Crystal; Symmetry; Case; Theory; Remark; Result; lab value
wurtzite GaSb; P63mc; (11-20) surface, 6.4 Å film; DFT-LDA; -; ionization potential 5.11 eV; GaSb (F-43m): ionisation energy = 4.91 eV
HfSiC2; R3m; (11-20) slab, film thickness 6.6 Å; HSE06@PBE; -; theoretical smallest direct gap 1.647 eV; -
molysite (FeCl3); R-3; -; rVV10; not the ground state; volume 23.2 Å³/atom; volume = 23.04 Å³/atom (diffraction)
Ni2In3; P-3m1; neutral In vacancy (6-fold site), 30-atom cell, Ni-rich; DFT (PBE); doubtful: it includes the strain energy of another functional's geometry; formation energy 1.18 eV; -
strontium aluminum nitride (Sr3AlN3); P6_3/m; (0001) slab, film thickness 13.3 Å; DFT (PBE); doubtful: it includes the strain energy of another functional's geometry; surface energy 0.49 J/m2; -
lanthanum gallium scandium oxide (LaGaSc2O6); R3; neutral interstitial O (O_{i}), 40-atom supercell; DFT (PBE); -; largest shift of a host atom 0.795 Å; -
GeSi2O6; C2; B at the Si position (B_{Si}), 1 in every 8 substituted; DFT (PBE); -; "lattice constant a 8.757 Å; lattice constant b 4.924 Å; lattice constant c 5.506 Å; mean distance from the doped site to its 4 nearest neighbours 1.476 Å; change in volume per atom -3.378 %"; -
β-cobalt metal; -; substitutional Al impurity (Al_{Co}), 1 in every 27 substituted; PET-OMat-S (machine-learned potential); -; substitution energy -0.92 eV; -